Calculated properties

- In3AlAsSb3 (Pm, no. 6): SOGGA Hill-averaged shear modulus GH 22.36 GPa, Young's modulus E in the Hill approximation 58.27 GPa, νH 0.303, estimated Vickers hardness (empirical correlation) 3.377 GPa, speed of sound (longitudinal, polycrystalline) 3.828 km s⁻¹, polycrystalline shear wave velocity 2.036 km s⁻¹
- NaLiCdO2 (P3m1), +1.5% biaxial strain in the (11-20) plane: DFT-PBEsol E_strain 2.034 meV atom⁻¹, avg. in-plane stress (+ = tension) 1.726 GPa
- Pb7Si (R3m): AM05 (remark: doubtful: it includes the strain energy of another functional's geometry) heat of formation 0.4 eV/atom
- Zr2In (P63/mmc): DFT-HSE06 heat of formation -0.3 eV/atom
- Ba2LaAsO6 (C2/m, no. 12): SG4 (remark: doubtful) directional harmonic mean hole mass ⟨1/mh*⟩⁻¹ 1.679 m0
- SnGeSSe (Pmmn, no. 59), P = 1.5 GPa: DFT-HSE06 volume 23 A^3/atom
- CaCrMnP2 (I-4m2, no. 119): DFT-PBEsol elastic tensor component C13 56.54 GPa, elastic tensor component C33 127.8 GPa, elastic tensor component C44 91.53 GPa, maximum atom-resolved spin moment 1.638 μB, νH 0.200, speed of sound (longitudinal, polycrystalline) 6.670 km s⁻¹
- c-boron arsenide, [001] axis strained uniaxially by -1.5%: DFT (LDA) calculated Eg^dir 3.119 eV [expt.: unstrained BAs (zinc blende, F-43m): smallest direct gap 4.12 eV (300 K, spectroscopic ellipsometry)]
- BaBiO2I (I4mm, no. 107), sheared by +6.75% between the [100] and [001] axes: AM05 E_strain 3.289 meV atom⁻¹, tangential stress 0.638 GPa
- Ti6PtGa (Pm-3): WC density of states N(E) averaged over approximately EF ± 0.2 eV 1.309 states/eV per atom
- BaPdHgGa (R3m): PET-MAD-S 1.6 (machine-learned potential) heat of formation -0.6 eV/atom
- Ni2Ga2Al (P-3m1, no. 164), (0001)-plane biaxial strain: -0.5%: DFT-PBEsol minimum optical phonon frequency ω_min at the Γ point (imaginary modes negative) 151.8 cm-1
- ZrTi3S8 (R-3m): PET-OMAD-S (machine-learned potential) θD^el 356.9 K
- half-Heusler TiPdGe: DFT-HSE06 minimum optical phonon frequency ω_min at the Γ point (imaginary modes negative) 210.4 cm-1
- Li2CdGeS2Se2 (C2, no. 5): optB88-vdW calculated energy gap 1.6 eV
- Ba3SrGe2Se8 (Pm): DFT (LDA) volume 28 A^3/atom
- SrRhGa (P4/nmm, no. 129), (001)-plane biaxial strain: +0.75%: OFR2 density of states N(E) averaged over approximately EF ± 0.2 eV 0.276 states/eV per atom, E_strain 0.486 meV atom⁻¹, avg. in-plane stress (+ = tension) 0.961 GPa
- In2GaAl2N5 (R3m, no. 160), [1-100] axis strained uniaxially by +2%: DFT-r2SCAN minimum optical phonon frequency ω_min at the Γ point (imaginary modes negative) 62.03 cm-1
- Cd3Mg2S4Te (R3m, no. 160): DFT-PBEsol (remark: doubtful) lattice thermal conductivity κL along c at 300 K 3.140 W/mK
- TaRe3 (P4/nmm, no. 129): DFT-PBEsol density of states N(E) averaged over approximately EF ± 0.2 eV 0.728 states/eV per atom, Hill-averaged shear modulus GH 143.2 GPa, Young's modulus E in the Hill approximation 376.2 GPa, elastic tensor component C11 488.7 GPa, elastic tensor component C12 260.8 GPa, elastic tensor component C13 263.3 GPa
- Ag2ZnCd (I-4m2), on the lattice of Ag2ZnIn: DFT (LDA) calculated energy gap 0.0 eV
- Rb2NaP (P6_3/mmc, no. 194): DFT-PBEsol (remark: doubtful) directional harmonic mean hole mass ⟨1/mh*⟩⁻¹ 1.049 m0
- MoCl6 (P-31m, no. 162), P = 0.5 GPa: r²SCAN+D3(BJ) (remark: without LO-TO splitting) top zone-centre optical mode 392 cm-1
- NiZn2Si (I-4m2): PET-OMat-S (machine-learned potential) heat of formation -0.1 eV/atom
- KGaTe2 (I4/mcm, no. 140): optB88-vdW calculated Eg^dir 0.922 eV
- K2ScSbTe4 (P2/m, no. 10): DFT-HSE06 calculated energy gap 1.7 eV
- CrB3 (R-3m, no. 166): DFT-HSE06 (remark: doubtful: the average over energy may be far from the value at the Fermi level itself, and can even change the other way) density of states N(E) averaged over approximately EF ± 0.2 eV 0.046 states/eV per atom
- GaAlN2 (P3m1, no. 156): DFT-HSE06 (remark: doubtful: it includes the strain energy of another functional's geometry) relative energy E_rel (reference: P-4m2 structure) -10.24 meV atom⁻¹
- K3NaS4O10 (Pm, no. 6): BLYP (remark: doubtful) electron effective mass m* 3.27 m0
- SrNi2As2 (I4/mmm, no. 139), +3% biaxial strain parallel to (100), zero out-of-plane strain: DFT-HSE06 density of states N(E) averaged over approximately EF ± 0.2 eV 0.392 states/eV per atom, E_strain 16.10 meV atom⁻¹, avg. in-plane stress (+ = tension) 4.410 GPa
- BaCaSn (Pnma, no. 62): DFT-r2SCAN heat of formation -0.8 eV/atom
- LaHfNbO6 (P-31c, no. 163), +1% biaxial strain parallel to (0001), zero out-of-plane strain: DFT-r2SCAN static relative permittivity 34